{"compound": "VPdSi", "space_group": "P4/nmm", "method": "MACE-MPA-0 (machine-learned potential)", "volume [A^3/atom]": 14.2}
{"compound": "InAuAgSn", "space_group": "P3m1", "method": "DFT (PBEsol)", "density of states within about 0.2 eV of the Fermi energy [states/eV per atom]": 0.327, "average vF [10⁵ m/s]": 10.58, "orientationally averaged unscreened plasma frequency [eV]": 7.041, "bare in-plane plasma frequency ωp,ab [eV]": 7.508, "intraband plasma frequency ωp (E ∥ c) [eV]": 6.000, "bulk resistivity × MFP, directional mean [10⁻¹⁶ Ω m²]": 11.36}
{"compound": "NaNCO", "space_group": "R3m", "system": "+0.75% biaxial strain in the (0001) plane", "method": "DFT (PBEsol)", "hole conductivity effective mass (directional harmonic mean) [mₑ]": 2.475, "E(ε) − E(0) [meV atom⁻¹]": 0.044, "⟨σ∥⟩ (tension positive) [GPa]": 0.282}
{"compound": "KNa3F4", "space_group": "Pm-3m", "method": "WC", "remark": "doubtful: it includes the strain energy of another functional's geometry", "enthalpy of mixing ΔH_mix from the Fm-3m end members NaF and KF [meV atom⁻¹]": 63.24}
{"compound": "3C-SiC", "space_group": "F-43m", "system": "-1.6% uniaxial strain along [110]", "method": "DFT (PBEsol)", "volume [A^3/atom]": 10.2, "experimental value": "unstrained SiC (F-43m): volume 10.35 Å³/atom (diffraction)"}
{"compound": "ScInYN3", "space_group": "P3m1", "method": "DFT (PBEsol)", "remark": "without LO-TO splitting", "highest optical phonon frequency at Γ [cm⁻¹]": 587}
{"compound": "Ta3NbC4", "space_group": "P4/mmm", "method": "PET-OMat-S (machine-learned potential)", "elastic constant C44 [GPa]": 136.4, "Poisson's ratio (Voigt–Reuss–Hill average)": 0.262, "longitudinal acoustic velocity (polycrystalline average) [km s⁻¹]": 6.562, "shear sound speed (polycrystalline) [km s⁻¹]": 3.727, "Debye characteristic temperature from elastic data [K]": 550.0}
{"compound": "LaCu2", "space_group": "P6/mmm", "method": "PBE+D3(BJ)", "density of states within about 0.2 eV of the Fermi energy [states/eV per atom]": 0.626, "average vF [10⁵ m/s]": 5.274}
{"compound": "YGaN2", "space_group": "P-4m2", "method": "DFT (PBEsol)", "remark": "without LO-TO splitting", "highest optical phonon frequency at Γ [cm⁻¹]": 602}
{"compound": "D022 NbAl3", "method": "r2SCAN meta-GGA", "density of states within about 0.2 eV of the Fermi energy [states/eV per atom]": 0.115}
{"compound": "Y3CuAu2", "space_group": "P-3m1", "method": "PET-OMAD-S (machine-learned potential)", "K0 [GPa]": 84}
{"compound": "NbTaC2", "space_group": "P4/nmm", "method": "r2SCAN meta-GGA", "K0 [GPa]": 326}
{"compound": "fluorite CdF2", "space_group": "Fm-3m", "method": "DFT (PBEsol)", "softest optical mode frequency at q = 0 (negative if unstable) [cm⁻¹]": 223.3, "mean phonon thermal conductivity κph at a temperature of 300 K [W/(m·K)]": 4.159, "average lattice thermal conductivity of the isotopically pure crystal at 300 K [W/(m·K)]": 4.171, "experimental value": "thermal conductivity 4.4 W/(m K) (300 K, steady-state longitudinal heat flow)"}
{"compound": "WMoNSi", "space_group": "Pmm2", "method": "SevenNet-0 (machine-learned potential)", "remark": "without LO-TO splitting", "highest optical phonon frequency at Γ [cm⁻¹]": 416}
{"compound": "hcp Mg", "method": "DFT (PBEsol)", "density of states within about 0.2 eV of the Fermi energy [states/eV per atom]": 0.377, "average vF [10⁵ m/s]": 9.947, "orientationally averaged unscreened plasma frequency [eV]": 7.753, "bare in-plane plasma frequency ωp,ab [eV]": 7.566, "intraband plasma frequency ωp (E ∥ c) [eV]": 8.113, "bulk resistivity × MFP, directional mean [10⁻¹⁶ Ω m²]": 9.406}
{"compound": "NaBr", "space_group": "Fm-3m", "system": "constrained to the NaCl lattice", "method": "DFT (PBE)", "hole conductivity effective mass (directional harmonic mean) [mₑ]": 0.875}
{"compound": "B2 MgY", "space_group": "Pm-3m", "method": "PBE+SOC", "calculated E_gap [eV]": 0.00}
{"compound": "rock-salt TiC", "system": "[110], [001] shear strain component = +3.38%", "method": "MEAM (force field)", "E(ε) − E(0) [meV atom⁻¹]": 4.949, "shear stress [GPa]": 4.321}
{"compound": "TaAgCuAl", "space_group": "P4mm", "method": "SevenNet-0 (machine-learned potential)", "remark": "doubtful: it relaxed to a cell whose proportions differ from the given one's by over 8%", "K0 [GPa]": 158}
{"compound": "hcp Re", "system": "(10-10) plane strained biaxially by -3%", "method": "DFT (PBEsol)", "softest optical mode frequency at q = 0 (negative if unstable) [cm⁻¹]": 121.1, "electron-phonon coupling parameter": 0.795, "electronic mean free path ℓ at 300 K [nm]": 4.263, "experimental value": "unstrained Re (P63/mmc): electron–phonon coupling constant 0.46 (by McMillan's formula, McMillan formula from Tc and Debye temperature)"}
{"compound": "ZnO", "space_group": "F-43m", "system": "at 5 GPa", "method": "DFT (PBEsol)", "K0 [GPa]": 169, "experimental value": "ZnO (hexagonal, P63mc) at ambient pressure: bulk modulus 143 GPa (293 K, polycrystal average from single-crystal data)"}
{"compound": "GaAlO3", "space_group": "R3m", "method": "PBEsol on HSE06 bands with spin–orbit coupling", "orientation-averaged electron mobility at 300 K [cm2/V·s]": 95.53, "mobility of electrons within the basal plane at T = 300 K [cm2/V·s]": 108.8, "c-axis electron mobility μn (300 K) [cm2/V·s]": 69.03, "mean electron mobility in the plane of strain at 300 K [cm2/V·s]": 108.8, "mobility of electrons along the normal to the strained plane at T = 300 K [cm2/V·s]": 69.03}
{"compound": "WTaC2", "space_group": "P3m1", "method": "DFT (PBEsol)", "in-plane ρλ product [10⁻¹⁶ Ω m²]": 17.46, "ρλ along the c-axis [10⁻¹⁶ Ω m²]": 6.367}
{"compound": "LiAsH6", "space_group": "R-3", "method": "SCAN", "remark": "doubtful: it includes the strain energy of another functional's geometry", "formation enthalpy [eV/atom]": 0.25}